Calculated properties

With HSE06+D3(BJ), we obtain for ZnCu3O4 (Pm-3m) a density of states within about 0.4 eV of the Fermi level of 0.422 states/eV per atom and a highest zone-centre vibration of the computed cell of 497.9 cm⁻¹.
Calculations on VTaO4 (F222) with r2SCAN+rVV10 (remark: not the ground state) yield a density of states within about 0.4 eV of the Fermi level of 0.325 states/eV per atom and a largest spin moment on one atom of 1.559 μB.
Calculations on ZrTi3Ta4Si4 (I4mm) with PBEsol yield a density of states within about 0.4 eV of the Fermi level of 0.532 states/eV per atom, a highest zone-centre vibration of the computed cell of 406.2 cm⁻¹ and an energy of mixing from ZrTaSi and TiTaSi in the P4/nmm structure of 13.03 meV/atom.
With HSE06, we obtain for orthorhombic zirconium monosulfide (ZrS) (Cmcm) a density of states within about 0.4 eV of the Fermi level of 0.289 states/eV per atom and a highest zone-centre vibration of the computed cell of 350.5 cm⁻¹.
Calculations on Y8Si5C (I-4) (+2.4% biaxial strain in the (001) plane) with r2SCAN+SOC yield a density of states within about 0.4 eV of the Fermi level of 0.346 states/eV per atom, an energy relative to the unstrained cell of 14.05 meV/atom and a mean in-plane stress, positive in tension of 3.769 GPa.
With WC, we obtain for monoclinic Y5Ge2O12 (C2/m) a density of states within about 0.4 eV of the Fermi level of 0.646 states/eV per atom.
Calculations on orthorhombic intermetallic PtSn4 (Ccce) with optB88-vdW yield a density of states within about 0.4 eV of the Fermi level of 0.369 states/eV per atom.
With HSE06, we obtain for monoclinic intermetallic PtRhCu10 (C2/m) a density of states within about 0.4 eV of the Fermi level of 0.263 states/eV per atom and an energy of mixing from RhCu5 and PtCu5 in the Cmmm structure of 2.316 meV/atom.
Calculations on TiSb2Rh9 (P-3m1) (on the lattice of TiV2Rh9) with r²SCAN yield a density of states within about 0.4 eV of the Fermi level of 0.588 states/eV per atom.
With optB86b-vdW, we obtain for tetragonal intermetallic Nb2Ni3RhAl6 (I4mm) a density of states within about 0.4 eV of the Fermi level of 0.478 states/eV per atom.
Calculations on LaNiGe3 (I4mm) with LAK (remark: doubtful) yield a density of states within about 0.4 eV of the Fermi level of 0.243 states/eV per atom.
With HSE06, we obtain for tetragonal intermetallic CoPd2Al3 (P4/mmm) (remark: doubtful: it relaxed to a cell whose proportions differ from the given one's by over 8%) a density of states within about 0.4 eV of the Fermi level of 0.224 states/eV per atom, a spin polarisation near the Fermi level of -9.66 % and a largest spin moment on one atom of 1.550 μB.
With HSE06, we obtain for tetragonal ordered Cd0.5Hg0.5TlCl (P-4m2) (remark: doubtful) a density of states within about 0.4 eV of the Fermi level of 0.076 states/eV per atom.
Calculations on TaV (Pm-3m) (1 + 1 superlattice) with r²SCAN yield a density of states within about 0.4 eV of the Fermi level of 1.557 states/eV per atom, a Drude plasma energy (mean over directions) of 8.189 eV and a resistivity times mean free path, ρλ (mean over directions) of 3.946 10⁻¹⁶ Ω m².
With r2SCAN+rVV10, we obtain for rhombohedral ZrMoTiTe6 (zirconium molybdenum titanium telluride) (R3) a density of states within about 0.4 eV of the Fermi level of 0.386 states/eV per atom, a spin polarisation near the Fermi level of 15.58 %, a highest zone-centre vibration of the computed cell of 242.3 cm⁻¹ and a largest spin moment on one atom of 1.866 μB.
Calculations on tetragonal NbCrC2 (niobium chromium carbide) (P4/mmm) with r2SCAN+SOC yield a density of states within about 0.4 eV of the Fermi level of 0.312 states/eV per atom, a largest spin moment on one atom of 2.594 μB, a largest orbital moment on one atom, in size of 0.020 μB and an energy of mixing from NbC and CrC in the Fm-3m structure of 30.15 meV/atom.
With HSE06, we obtain for orthorhombic TaNiB4 (tantalum nickel boride) (Cmmm) a density of states within about 0.4 eV of the Fermi level of 0.242 states/eV per atom.
With LDA, we obtain for monoclinic SnPbGe4 (tin lead germanide) (Cm) a density of states within about 0.4 eV of the Fermi level of 0.123 states/eV per atom and a highest zone-centre vibration of the computed cell of 274.6 cm⁻¹.
When BaMn2Ge2 (I4/mmm) is measured, the ordered moment is 3.66 μB (for Mn, 2 K, neutron powder diffraction). Calculations on tetragonal BaMn2Ge2 (barium manganese germanide) (I4/mmm) with optB88-vdW yield a density of states within about 0.4 eV of the Fermi level of 0.651 states/eV per atom, a spin polarisation near the Fermi level of -41.00 % and a largest spin moment on one atom of 2.223 μB.
With PBEsol+SOC, we obtain for orthorhombic YCo2SiAs (Fmm2) a density of states within about 0.4 eV of the Fermi level of 0.646 states/eV per atom, a largest spin moment on one atom of 0.552 μB and a largest orbital moment on one atom, in size of 0.029 μB.
With PBEsol, we obtain for orthorhombic SrPtGeSi2 (Fmm2) a density of states within about 0.4 eV of the Fermi level of 0.300 states/eV per atom and a highest zone-centre vibration of the computed cell of 409.3 cm⁻¹.
Calculations on NiRhCu8 (P2/m) with r²SCAN yield a density of states within about 0.4 eV of the Fermi level of 0.530 states/eV per atom, a shear modulus (Hill average) of 64.74 GPa, a Young's modulus (Hill average) of 173.4 GPa, a highest zone-centre vibration of the computed cell of 267.4 cm⁻¹, an energy of mixing from NiCu4 and RhCu4 in the R-3m structure of -7.736 meV/atom and a Poisson's ratio (Hill average) of 0.339.
Calculations on monoclinic intermetallic Ag5AuZn4 (C2) with PBEsol yield a density of states within about 0.4 eV of the Fermi level of 0.254 states/eV per atom, a highest zone-centre vibration of the computed cell of 190.2 cm⁻¹ and an energy of mixing from Au3Zn2 and Ag3Zn2 in the Immm structure of -7.158 meV/atom.
Calculations on orthorhombic Zr2Ti2CN (Cmmm) with LDA yield a density of states within about 0.4 eV of the Fermi level of 0.617 states/eV per atom.
Calculations on orthorhombic CaAuCuSi2 (calcium gold copper silicide) (F222) with HSE06 yield a density of states within about 0.4 eV of the Fermi level of 0.259 states/eV per atom and a highest zone-centre vibration of the computed cell of 440.6 cm⁻¹.
With HSE06+D3(BJ), we obtain for tetragonal Nb2Se (niobium selenide) (P4/nmm) a density of states within about 0.4 eV of the Fermi level of 0.396 states/eV per atom and a highest zone-centre vibration of the computed cell of 286.7 cm⁻¹.
Calculations on monoclinic ordered SrZn0.5Cd1.5AlSi (C2) with HISS+SOC yield a density of states within about 0.4 eV of the Fermi level of 0.197 states/eV per atom.
With AM05, we obtain for NbVN2 (Pmm2) (3 + 3 superlattice) a density of states within about 0.4 eV of the Fermi level of 0.190 states/eV per atom.
Calculations on Ta8Si3C (P422) with HSE06 yield a density of states within about 0.4 eV of the Fermi level of 0.400 states/eV per atom.
With PBEsol, we obtain for monoclinic intermetallic Mg6HfZr2In3 (C2/m) a density of states within about 0.4 eV of the Fermi level of 0.460 states/eV per atom, a shear modulus (Hill average) of 46.90 GPa, a Young's modulus (Hill average) of 115.6 GPa, a highest zone-centre vibration of the computed cell of 290.9 cm⁻¹, an energy of mixing from Mg2HfIn and Mg2ZrIn in the P4/mmm structure of -0.065 meV/atom and a Poisson's ratio (Hill average) of 0.232.
With r²SCAN, we obtain for monoclinic Ca4YScSe6 (calcium yttrium scandium selenide) (C2/m) a density of states within about 0.4 eV of the Fermi level of 0.379 states/eV per atom.
With HSE06, we obtain for LaHf2Cd3In6 (C2/m) a density of states within about 0.4 eV of the Fermi level of 0.309 states/eV per atom.